We ran GGA-PBEsol on Co7 La3 Pd2 in R-3m (on the lattice of La3Ir7Pd2) and found that its N(E) within ~0.4 eV of EF is 1.348 states/eV per atom, its spin polarisation near the Fermi level is -64.72 % and its max. atomic spin moment ms is 1.454 Bohr magnetons. We ran rSCAN on Ba3 O7 Ti2 in Imm2 (-3% biaxial strain in the (010) plane, other dimensions held) (remark: doubtful) and found that its hole eff. mass (directional harmonic avg.) is 0.758 mₑ. We ran GGA-PBEsol on La1 Mn1 Ru1 Si2 in C2 and found that its total magnetic moment per atom is 0.34 μB per atom. When Ba6 Bi1 In1 Sb1 in P-6 is calculated with TASK, the calculated energy band gap is 0.00 eV. We ran HSE06 hybrid DFT on Cd5 Hg1 S3 Te3 in Cm (-0.8% biaxial strain in the (001) plane) and found that its calculated minimum direct band gap is 1.084 eV, its strain energy is 0.932 meV atom⁻¹ and its half-trace of the in-plane stress tensor (compression negative) is -0.525 GPa. We ran TM on Nb1 Sn1 Ti2 in P42/mmc (on the lattice of Ti2VSn) and found that its N(E) within ~0.4 eV of EF is 1.374 states/eV per atom. We ran mBEEF on K4 O4 Th1 in C2/m and found that its electron effective mass m* is 0.85 mₑ. We ran SevenNet-l3i5 (machine-learned potential) on Cu5 Ni6 Ru1 in Immm (remark: without LO-TO splitting) and found that its top zone-centre optical mode is 270 1/cm. We ran r2SCAN meta-GGA on F3 In2 P3 Sc2 in C2 and found that its median energy of optical transitions is 3.684 eV. When Mn1 Ti1 W2 in P4/nmm (+1.2% biaxial strain in the (001) plane) is calculated with MGGAC, the 589 nm reflectivity is 54.51 %, the refractive index at 589 nm is 4.087, the absorption index k at 589 nm is 3.171, the refractive index at 193 nm is 1.237 and the absorption index k at 193 nm is 3.030. When Ir1 Mn2 O4 in P2/m is calculated with GGA-PBEsol, the softest optical mode frequency at q = 0 (negative if unstable) is 55.41 1/cm. When Fe5 Mn1 Pd1 Pt1 in Amm2 is calculated with r2SCAN meta-GGA (remark: doubtful: it includes the strain energy of another functional's geometry), the heat of formation is -0.08 eV atom⁻¹. When C24H56BiI9N4 in P-1 (+3% uniaxial strain along [010]) is calculated with HSE06 hybrid DFT, the b-axis lattice constant is 11.00 Å, the calculated density is 2.165 g/cm³, the mean nearest-neighbour distance is 1.272 Å, the distance from carbon to the closest atom in its first coordination shell is 1.089 Å, the longest C–X distance (X = first-shell neighbor) is 1.098 Å and the mean lateral strain ε_lat is -0.113 %. As measured, C24H56BiI9N4 (P-1) has a = 8.535, b = 10.204, c = 14.076 Å (290 K, X-ray diffraction, on the paper's own axes). We ran PET-OMat-S (machine-learned potential) on C8 Si7 W1 in P3m1 and found that its heat of formation is -0.12 eV atom⁻¹. We ran OFR2 on Si in Pm-3n (remark: doubtful: the k-mesh, or the interpolation on it, may be too coarse) and found that its N(E) within ~0.2 eV of EF is 0.471 states/eV per atom. When Cr4 Fe2 Ni3 Pt1 in P4mm is calculated with GGA-PBEsol (remark: doubtful), the calculated energy band gap is 0.00 eV. We ran GGA-PBEsol on Cr4 Mo3 in C2/m (+1.5% biaxial strain in the (001) plane) and found that its cell volume per atom is 13.3 Å³ per atom. We ran GGA-PBEsol on Co1 Ge1 La1 in P4/nmm (spins alternating (110) planes) and found that its total magnetic moment per atom is 0.00 μB per atom. When Cu2 S4 Sn1 Zn1 in C2 is calculated with HSE06 hybrid DFT, the calculated energy band gap is 1.36 eV. When MnV2B4 in Immm (on the lattice of MnFe2B4) is calculated with GGA-PBEsol, the mean nearest-neighbour distance is 1.877 Å and the average distance from the V site to its 7 nearest neighbors is 2.149 Å. When Cd1 Hg1 S2 in R3m (+1.5% biaxial strain in the (10-10) plane) is calculated with r2SCAN meta-GGA, the strain energy is 2.665 meV atom⁻¹ and the half-trace of the in-plane stress tensor (compression negative) is 1.113 GPa. When Cl6 Cs2 Li1 Sc1 in Fm-3m is calculated with HSE06 hybrid DFT (remark: doubtful: it includes the strain energy of another functional's geometry), the heat of formation is -2.21 eV atom⁻¹. We ran r2SCAN meta-GGA on B2 Ti3 Zr1 in P-1 (+1.5% biaxial strain in the (100) plane, other dimensions held) and found that its mean nearest-neighbour distance is 2.202 Å, its distance from zirconium to the closest atom in its first coordination shell is 2.496 Å and its longest Zr–X distance (X = first-shell neighbor) is 2.565 Å. We ran PBE0@PBE on As1 Hf2 K1 O6 in Amm2 (at 9 GPa) and found that its calculated energy band gap is 5.87 eV.